Computed values

| formula | space group | case | functional | remark | result | measured |
|---|---|---|---|---|---|---|
| CrSe2Ti | P-3m1, #164 | with the lattice vectors of TiCrS2 | GGA-PBE | - | average vF 3.196 10⁵ m/s; degree of spin polarisation around EF -12.98 %; maximum local spin moment 2.588 μB | - |
| C4Ta5Ti3 | P3m1, #156 | ε_biax = -2% in the (0001) plane | PET-OMat-S (machine-learned potential) | - | cell volume per atom 13.2 Å^3/atom | - |
| GaInN2 | P3m1, #156 | ε_biax = +1% in the (0001) plane | GGA-PBEsol | - | theoretical direct band gap 0.311 eV | In0.5Ga0.5N (alloy, wurtzite, P63mc): band gap 1.75 eV (film, 295 K, optical absorption) |
| O4TaTi | I-4m2, #119 | +1.5% uniaxial strain parallel to [100] | GGA-PBE | - | c 9.836 Å; density 6.367 g/cc; mean distance to the closest neighbouring atom 1.995 Å; shortest O–X distance (X in the first shell) 1.978 Å; longest center-to-vertex distance in the O coordination polyhedron 2.121 Å; mean transverse strain ε_trans -0.726 % | - |
| LaO6Ti2Y | Pm, #6 | with the lattice vectors of LaYSc2O6 | GGA-PBEsol | - | theoretical Eg 0.00 eV | - |
| MnO6PbSr2 | P-3m1, #164 | - | GGA-PBEsol | not the ground state | magnetic moment 0.30 μ_B/atom | - |
| CsCl-type HgLi | - | - | PBE+D3 | - | theoretical Eg 0.00 eV | - |
| Re2SSe3 | P3m1, #156 | - | PET-MAD-S 1.6 (machine-learned potential) | doubtful: it includes the strain energy of another functional's geometry | E_form -0.15 eV/atom | - |
| GaAlAs2 | P3m1 | P3m1 order with 17% unlike pairs | GGA-PBE | - | E_form -0.41 eV/atom | - |
| Pb2CdSn3Te6 | P4/mmm | - | GGA-PBEsol | - | E_form -0.31 eV/atom | - |
| GaAl2As3 | P3m1 | -1.6% uniaxial strain along [1-100] | GGA-PBEsol | doubtful | orientationally averaged electronic relative permittivity εr,∞ 10.89; zero-frequency electronic refractive index (directional average) 3.300 | - |
| Sb2Ta3V3 | Pmm2, #25 | - | GGA-PBE | doubtful | density of electronic states g(E) within roughly 0.2 eV on either side of the Fermi level 0.500 states/eV per atom | - |
| platinum(IV) sulfide (PtS2) | P-3m1, #164 | - | LDA | - | softest optical mode frequency at q = 0 (negative if unstable) 298.7 cm⁻¹ | - |
| Al10Co3PtRh | Pm, #6 | - | MACE-MPA-0 (machine-learned potential) | without LO-TO splitting | highest optical phonon frequency at Γ 389 cm⁻¹ | - |
| tungsten(VI) oxide (WO3) | P4/nmm, #129 | +1% uniaxial strain parallel to [110] | PET-MAD-S 1.6 (machine-learned potential) | - | cell volume per atom 14.0 Å^3/atom | unstrained WO3 (P4/nmm): volume 13.83 Å³/atom (diffraction) |
| GaIn2N3 | P3m1, #156 | - | r²SCAN | - | cell volume per atom 14.2 Å^3/atom | - |